{"formula": "Ga3AlSb4", "sg": "P-43m", "case": "at 2 GPa", "xc": "r2SCAN", "mean atomic volume [Å3/atom]": 28.1}
{"formula": "chalcopyrite ZnSnAs2", "sg": "I-42d", "case": "-1.6% uniaxial strain along [001]", "lab value": "unstrained ZnSnAs2 (I-42d): volume = 25.04 Å³/atom (diffraction)", "xc": "vdW-DF2", "mean atomic volume [Å3/atom]": 28.7}
{"formula": "hexagonal Mo2Co3Pt intermetallic", "sg": "P-6m2, hexagonal", "xc": "HSE12", "remark": "doubtful", "mean atomic volume [Å3/atom]": 14.2}
{"formula": "In3AlSb4", "sg": "Pmm2", "xc": "r²SCAN+SOC", "mean atomic volume [Å3/atom]": 33.6}
{"formula": "trigonal ZnRbSbI6", "sg": "P312, trigonal", "xc": "SCAN+rVV10", "mean atomic volume [Å3/atom]": 43.6}
{"formula": "orthorhombic TiAuAgCs2S4", "sg": "C222, orthorhombic", "case": "1.5 GPa", "xc": "MS-PBEl", "mean atomic volume [Å3/atom]": 27.4}
{"formula": "Ti2Zr2BiSb", "sg": "Cmcm", "xc": "PBEsol", "mean atomic volume [Å3/atom]": 20.9}
{"formula": "orthorhombic In4Sb3Bi", "sg": "Amm2, orthorhombic", "xc": "PET-MAD-S 1.6 (machine-learned potential)", "mean atomic volume [Å3/atom]": 35.8}
{"formula": "rhombohedral ZnPb3S2Te2", "sg": "R3m, rhombohedral", "xc": "PET-OMat-S (machine-learned potential)", "mean atomic volume [Å3/atom]": 36.6}
{"formula": "CrP4", "sg": "Immm", "xc": "HSE06", "remark": "doubtful: it relaxed to a cell whose proportions differ from the given one's by over 8%", "mean atomic volume [Å3/atom]": 21.3}
{"formula": "hexagonal Ti4Al3 intermetallic", "sg": "P6/mmm, hexagonal", "xc": "PBEsol", "mean atomic volume [Å3/atom]": 15.9}
{"formula": "tetragonal barium strontium ruthenium oxide (Ba2SrRuO6)", "sg": "I4/m, tetragonal", "case": "-1.5% biaxial strain parallel to (001)", "xc": "HSE06", "remark": "not the ground state", "mean atomic volume [Å3/atom]": 15.1}
{"formula": "tetragonal barium gallium aluminum silicide (Ba2Ga2AlSi)", "sg": "P-4m2, tetragonal", "xc": "HSE06", "mean atomic volume [Å3/atom]": 28.0}
{"formula": "monoclinic In6PSb2As3", "sg": "C2, monoclinic", "xc": "PET-MAD-S 1.6 (machine-learned potential)", "mean atomic volume [Å3/atom]": 29.9}
{"formula": "hexagonal WC", "sg": "P-6m2", "case": "+1.5% biaxial strain in the (11-20) plane", "lab value": "unstrained WC (P-6m2): volume = 10.32 Å³/atom (diffraction)", "xc": "r2SCAN", "mean atomic volume [Å3/atom]": 10.6}
{"formula": "WMo2S2Se4", "sg": "Cm", "xc": "optB88-vdW", "mean atomic volume [Å3/atom]": 20.4}
{"formula": "In3GaAlAs5", "sg": "Cm", "xc": "PBE0", "mean atomic volume [Å3/atom]": 26.0}
{"formula": "tetragonal HfTiCN", "sg": "I-4m2, tetragonal", "xc": "r²SCAN+SOC", "mean atomic volume [Å3/atom]": 11.0}
{"formula": "rhombohedral In7P2As2Sb3", "sg": "R3m, rhombohedral", "case": "ε_[0001] = -2.4%, uniaxial", "xc": "r2SCAN", "mean atomic volume [Å3/atom]": 30.1}
{"formula": "trigonal Ge4SiC3", "sg": "P3m1, trigonal", "xc": "r2SCAN", "mean atomic volume [Å3/atom]": 14.6}
{"formula": "trigonal copper yttrium selenide (CuYSe2)", "sg": "P3m1, trigonal", "xc": "PET-OMat-S (machine-learned potential)", "remark": "doubtful: it relaxed to a cell whose proportions differ from the given one's by over 8%", "mean atomic volume [Å3/atom]": 29.5}
{"formula": "orthorhombic GaAl2InP3As", "sg": "Amm2, orthorhombic", "xc": "PBEsol+D3", "mean atomic volume [Å3/atom]": 21.9}
{"formula": "2H-tantalum diselenide", "sg": "P63/mmc, hexagonal", "case": "ε_[1-100] = +0.8%, uniaxial", "lab value": "unstrained TaSe2 (P63/mmc): volume = 21.58 Å³/atom (diffraction)", "xc": "HSE06+D3(BJ)", "mean atomic volume [Å3/atom]": 20.8}
{"formula": "tetragonal cesium potassium sulfide (CsKS)", "sg": "P4/nmm, tetragonal", "xc": "r²SCAN+D3(BJ)", "mean atomic volume [Å3/atom]": 35.1}